Experiment gives YTaO4 (P2/c) a volume of 12.22 Å³/atom (diffraction). At the PBE level, YTaO4 (P21) shows a volume of 12.2 Å^3/atom. According to PBE, HgMgSeTe (No. 160) (remark: doubtful) has a GH of 12.30 GPa, a Young's modulus (Voigt–Reuss–Hill average) of 33.26 GPa, a c11 of 56.60 GPa, a c12 of 29.86 GPa, a c13 of 25.30 GPa and a c33 of 63.11 GPa. According to PBE, CuCo7 (No. 123) (under biaxial strain of -1.5% in the (001) plane) has a near-Fermi-level density of states (DOS, window half-width ≈ 0.2 eV) of 1.135 states/eV per atom, a spin polarization P close to the Fermi level of -72.82 %, a largest atomic spin magnetic moment of 1.650 μ_B, an E_strained − E_unstrained of 3.677 meV per atom and an average of the two in-plane principal stresses (tension taken as positive) of -3.709 GPa. According to PBEsol, Sr2HfTiO6 (No. 123) (remark: doubtful) has a mh* (harmonic average over directions) of 1.305 m₀. At the PBE level, Ga3NO3 (No. 166) (+2% [11-20] uniaxial strain) shows an E_strained − E_unstrained of 3.124 meV per atom and a uniaxial normal stress (compression negative) of 4.792 GPa. When unstrained Tl2SnCl6 (Fm-3m) is measured, the volume is 27.53 Å³/atom (diffraction). According to r²SCAN, Tl2SnCl6 (Fm-3m) (-1.2% biaxial strain in the (001) plane) has a volume of 27.6 Å^3/atom. When unstrained WC (P-6m2) is measured, the volume is 10.32 Å³/atom (diffraction). At the PET-OMat-S (machine-learned potential) level, alpha-tungsten carbide (under biaxial strain of -3% in the (0001) plane) shows a volume of 10.1 Å^3/atom. According to PET-OMat-S (machine-learned potential), Pd6AlBBi (P-6) has a frequency of the lowest Γ-point optical mode (negative values denote imaginary frequencies) of 56.28 cm^-1. Experimentally, EuS (Fm-3m) has a formation enthalpy of -106.7 kcal/mol (298 K). At the PBEsol level, europium sulfide (EuS) (No. 225) shows a formation energy from the elements of -2.27 eV/atom. At the vdW-DF-cx level, AuBr (P42/ncm) (-4.5% uniaxial strain along [100]) shows an E_strained − E_unstrained of 0.862 meV per atom and a uniaxial normal stress (compression negative) of -0.266 GPa. According to PBE+U, Li2MnV2O7 (No. 63) has a largest atomic spin magnetic moment of 4.610 μ_B. At the PBEsol level, AgZn (P4/mmm) (started as Cmmm) shows a crystallographic density Dx of 9.487 g/cm³, a mean distance to the closest neighbouring atom of 2.703 angstrom, a unit-cell edge length a of 3.048 angstrom, a c-axis length of 3.265 angstrom and a shortest interatomic distance involving Ag of 2.703 angstrom. According to PBE, PbSi5C6 (P3m1) (-3.6% biaxial strain in the (0001) plane) has a volume of 11.0 Å^3/atom. According to PBE, AgAu2 (No. 63) has a near-Fermi-level density of states (DOS, window half-width ≈ 0.2 eV) of 0.292 states/eV per atom. At the HSE03 level, a nanosheet of ZrSSe (cell parameters taken from SnSSe) shows a calculated minimum direct energy gap of 1.444 eV. According to r2SCAN+rVV10, VMoC (I-4m2) has a near-Fermi-level density of states (DOS, window half-width ≈ 0.2 eV) of 0.675 states/eV per atom. According to PBE, TaVO4 (No. 65) has a formation energy from the elements of -2.56 eV/atom. According to MACE-MPA-0+D3(BJ) (machine-learned potential), B6As5N (No. 157) has a formation energy from the elements of -0.01 eV/atom. At the MACE-MPA-0 (machine-learned potential) level, B2Al3As3Sb2 (No. 160) shows a c44 of 28.61 GPa. According to PBEsol, cubic perovskite lanthanum aluminate (under biaxial strain of +1.2% in the (111) plane) (remark: doubtful) has a mh* (harmonic average over directions) of 0.890 m₀. At the PBE level, Hf2ZrTi2N5 (No. 44) (under biaxial strain of +0.8% in the (100) plane) shows a volume of 11.2 Å^3/atom. According to GLLB-SC, scheelite-type NaO4I (No. 88) (under biaxial strain of +1.5% in the (001) plane) (remark: doubtful) has a mh* (harmonic average over directions) of 5.654 m₀. According to PBE+D3(BJ), ordered Hf0.5Zr0.5S2 (No. 164) (under biaxial strain of +2.4% in the (0001) plane) has a conduction-band effective mass of 0.79 m₀. According to PBEsol, TlGaBi2 (P4/mmm) (remark: doubtful) has a mean Fermi speed of 6.331 10⁵ m/s. At the LDA level, WMoS2Te2 (No. 187) (-1.5% [1-100] uniaxial strain) shows an E_strained − E_unstrained of 2.967 meV per atom and a uniaxial normal stress (compression negative) of -3.002 GPa. At the PBE+D3 level, Al3P2As (No. 21) shows a volume of 21.4 Å^3/atom. At the MACE-MPA-0 (machine-learned potential) level, MoRu (No. 187) (under biaxial strain of -2.4% in the (0001) plane) shows an E_strained − E_unstrained of 24.22 meV per atom and an average of the two in-plane principal stresses (tension taken as positive) of -11.68 GPa. At the r²SCAN level, Mo3Sn (Pm-3n) (on the lattice of Nb3Sn) shows a near-Fermi-level density of states (DOS, window half-width ≈ 0.2 eV) of 0.673 states/eV per atom. At the PBEsol level, PtCu4Al2 (R3m) (-1.6% uniaxial strain along [0001]) shows an avg. transverse strain εT of 0.486 %. At the PBEsol level, ordered Mg0.75Zn0.25Te (No. 215) shows a formation energy from the elements of -0.70 eV/atom. According to HSE06@PBE, a nanosheet of germanium selenide (GeSe) (in-plane strain: +1.5%, biaxial) has an electron affinity of 3.34 eV. According to PBEsol, ordered Hf0.5Zr0.5O2 (No. 115) ([110] axis strained by +3%, remaining dimensions unchanged) (remark: without LO-TO splitting) has a highest optical phonon frequency at Γ of 635 cm^-1.